DFT results

Within r2SCAN, Sn2ZrPb3O9 (space group Pmm2, No. 25) (remark: without LO-TO splitting) is found to have a highest Γ-point phonon frequency of 726 cm^-1.
Within PBE+D3, SiO2 (space group P41212, No. 92) (at a pressure of 6 GPa) is found to have a cell volume per atom of 12 Å³ per atom. Experiment gives SiO2 (P3221) at ambient pressure a volume of 12.56 Å³/atom (diffraction).